Simulation summary

compound & symmetry & case & theory & remark & result & measured \\
\hline
V6PtPd & P4/mmm & - & LDA & - & density of states within about 0.2 eV of the Fermi level 1.284 states/eV per atom & - \\
CoPtPd$_{2}$Si$_{4}$ & Pm & +3% uniaxial strain along [010], other dimensions held & PBEsol & - & density of states within about 0.2 eV of the Fermi level 0.263 states/eV per atom; energy relative to the unstrained cell 8.075 meV/atom; uniaxial stress, positive in tension 6.213 GPa & - \\
SrHfPt$_{2}$Ga$_{2}$ & Imm2 & at 0.5 GPa & PBEsol & - & density of states within about 0.2 eV of the Fermi level 0.587 states/eV per atom & - \\
Nb$_{4}$VC$_{2}$N$_{3}$ & P$\bar{6}$m2 & - & PBE+SOC & - & density of states within about 0.2 eV of the Fermi level 0.487 states/eV per atom & - \\
ReSTe & P$\bar{6}$m2 & at 8 GPa & LDA (VWN) & - & density of states within about 0.2 eV of the Fermi level 0.780 states/eV per atom & - \\
RbLaAl$_{2}$Ge$_{2}$ & Pmm2 & on the lattice of CsLaAl2Ge2 & PBE & - & density of states within about 0.2 eV of the Fermi level 0.512 states/eV per atom & - \\
GaVS$_{2}$Se$_{2}$ & Pm & - & PBE+D3(BJ) & - & density of states within about 0.2 eV of the Fermi level 0.476 states/eV per atom; spin polarisation near the Fermi level 17.39 %; largest spin moment on one atom 0.332 μB & - \\
Si7C & P-43m & -0.8% biaxial strain in the (111) plane & optB88-vdW & - & density of states within about 0.2 eV of the Fermi level 0.039 states/eV per atom & - \\
Sr$_{2}$ZrRuO$_{6}$ & C2/m & - & MS2 & - & density of states within about 0.2 eV of the Fermi level 0.265 states/eV per atom; spin polarisation near the Fermi level -100 %; largest spin moment on one atom 1.422 μB & - \\
WGeSi & Cmcm & +2% biaxial strain in the (010) plane & WC & doubtful & density of states within about 0.2 eV of the Fermi level 0.151 states/eV per atom & - \\
SnReTe$_{4}$ & P$\bar{6}$m2 & - & rev-vdW-DF2 & - & density of states within about 0.2 eV of the Fermi level 0.696 states/eV per atom & - \\
Fe$_{3}$CoNi$_{2}$ & Pmmm & at 5 GPa & PBE & - & density of states within about 0.2 eV of the Fermi level 0.880 states/eV per atom; spin polarisation near the Fermi level -50.92 %; largest spin moment on one atom 2.614 μB & - \\
C1b NiMnSb & - & +1.2% uniaxial strain along [001] & PBEsol & - & density of states within about 0.2 eV of the Fermi level 0.246 states/eV per atom; mean Fermi velocity 8.012 10⁵ m/s; spin polarisation near the Fermi level 93.60 %; largest spin moment on one atom 3.526 μB; energy relative to the unstrained cell 0.874 meV/atom; uniaxial stress, positive in tension 1.481 GPa & unstrained NiMnSb (F-43m): ordered moment = 3.79 μB (for Mn, 15 K, polarized neutron scattering) \\
LiLaBi2 & P4/nmm & +1.5% uniaxial strain along [110], other dimensions held & rSCAN & doubtful & density of states within about 0.2 eV of the Fermi level 0.241 states/eV per atom & - \\
LaPt$_{3}$B & P6/mmm & +0.8% biaxial strain in the (0001) plane & PBEsol & - & density of states within about 0.2 eV of the Fermi level 0.508 states/eV per atom; energy relative to the unstrained cell 1.846 meV/atom; mean in-plane stress, positive in tension 2.105 GPa & - \\
TiPt$_{2}$NiSi$_{4}$ & Pm & +1% uniaxial strain along [010] & PBE & - & density of states within about 0.2 eV of the Fermi level 0.565 states/eV per atom; energy relative to the unstrained cell 0.464 meV/atom; uniaxial stress, positive in tension 0.975 GPa & - \\
SrPtIn$_{2}$ & Cmcm & - & PBE & - & density of states within about 0.2 eV of the Fermi level 0.440 states/eV per atom & - \\
ZrSi$_{4}$CGe$_{4}$ & R3m & at 3 GPa & rSCAN & - & density of states within about 0.2 eV of the Fermi level 0.499 states/eV per atom & - \\
BaCuP & P6$_{3}$/mmc & - & r2SCAN & - & density of states within about 0.2 eV of the Fermi level 0.166 states/eV per atom & - \\
NiVAs$_{2}$ & Pmn2$_{1}$ & +1.6% uniaxial strain along [100] & PBE & - & density of states within about 0.2 eV of the Fermi level 0.496 states/eV per atom; spin polarisation near the Fermi level -51.24 %; largest spin moment on one atom 1.032 μB & - \\
orthorhombic NiGe & Pnma & +6.75% shear strain between [010] and [001] & RPBE & - & density of states within about 0.2 eV of the Fermi level 0.316 states/eV per atom & - \\
AgCu5Sn2 & Pm & +1% biaxial strain in the (001) plane & PBEsol & - & density of states within about 0.2 eV of the Fermi level 0.270 states/eV per atom & - \\
SiGe & R-3m & on the lattice of SiSn & LDA & - & density of states within about 0.2 eV of the Fermi level 0.025 states/eV per atom; shear modulus (Hill average) 42.33 GPa; Young's modulus (Hill average) 80.32 GPa; elastic constant C11 87.16 GPa; elastic constant C12 -0.89 GPa; elastic constant C13 -7.68 GPa & - \\
ordered Si$_{0.5}$Sn$_{0.5}$ & P3m1 & - & PBE & - & density of states within about 0.2 eV of the Fermi level 0.171 states/eV per atom & - \\